DFT results

We ran MACE-MPA-0 (machine-learned potential) on CuZn5 [Cmmm] and found that its lowest q = 0 optical phonon frequency ν_opt (minus sign if imaginary) is 84.07 cm⁻¹.

We ran TPSS on α-Mg and found that its average band velocity magnitude at E_F is 10.24 10⁵ m/s.

When rocksalt BeO is calculated with DFT-HSE06, the calculated bandgap energy is 10.37 eV. In the lab, BeO (wurtzite, P63mc) shows a band gap of 10.59 eV.

When orthorhombic Nb3SnC [Cmcm, No. 63] (+2% biaxial strain in the (100) plane) is calculated with DFT-r2SCAN, the longest Nb bond length in the first coordination shell is 2.226 Å and the lattice strain Δd/d_0 of the (100) planes is -2.539 %.

We ran PET-OMat-S (machine-learned potential) on CaNi2O3 [Immm] and found that its G_Hill is 84.24 GPa, its E_Hill is 212.3 GPa, its maximum zone-centre phonon frequency ω_max of the modelled cell is 551.5 cm⁻¹, its Poisson's ratio (Voigt–Reuss–Hill average) is 0.260, its polycrystalline longitudinal sound velocity is 7.045 km s⁻¹ and its S-wave velocity of the polycrystalline material is 4.012 km s⁻¹.

When tetragonal CoPt3Al12 [P4/mmm, No. 123] (-0.75% biaxial strain in the (001) plane) is calculated with PET-MAD-S 1.6 (machine-learned potential), the V/N is 14.1 Å³/atom.

When trigonal HfSn2SSe5 [P3m1, No. 156] (+0.75% uniaxial strain along [1-100]) is calculated with rev-vdW-DF2 (remark: doubtful), the CBM effective mass is 0.40 mₑ.

When trigonal LiCrSe2 [P-3m1, No. 164] is calculated with r2SCAN0, the net magnetic moment μ is 0.75 μB per atom.

When PtIrNi [P3m1] is calculated with DFT-r2SCAN (remark: doubtful), the density of states within about 0.2 eV of the Fermi energy is 1.264 states/eV per atom.

We ran GAM on orthorhombic Ta7In [Cmmm, No. 65] (at 3 GPa) and found that its density of states within about 0.2 eV of the Fermi energy is 0.865 states/eV per atom.

We ran LAK on trigonal Cu4Al3Sn3 [P3m1, No. 156] (remark: doubtful) and found that its density of states within about 0.2 eV of the Fermi energy is 0.250 states/eV per atom.

When hexagonal CaMgGe [P-62m, No. 189] is calculated with SOGGA11, the calculated bandgap energy is 0.20 eV.

When V3Ir3Ge2Si [P-62m] is calculated with DFT-PBEsol, the net magnetic moment μ is 0.46 μB per atom.

When orthorhombic Ca2LaIr [Cmcm, No. 63] is calculated with DFT-PBEsol, the density of states within about 0.2 eV of the Fermi energy is 0.598 states/eV per atom.

We ran MACE-MPA-0+D3(BJ) (machine-learned potential) on C3H6NSb [C2/c] (at 2 GPa) (remark: doubtful: it relaxed to a cell whose proportions differ from the given one's by over 8%) and found that its V/N is 11.2 Å³/atom. In experiments on C3H6NSb (C2/c) at ambient pressure, the volume is 12.48 Å³/atom (173 K, diffraction).

We ran r2SCAN+D3(BJ) on orthorhombic CSe2 [Cmce, No. 64] (at 3 GPa) and found that its lattice parameter a is 5.976 Å, its length of lattice vector b is 5.412 Å, its volumetric mass density is 4.040 g/cm³, its mean nearest-neighbour (NN) spacing is 1.690 Å and its average distance from the Se site to the atoms in its nearest-neighbour shell is 1.690 Å.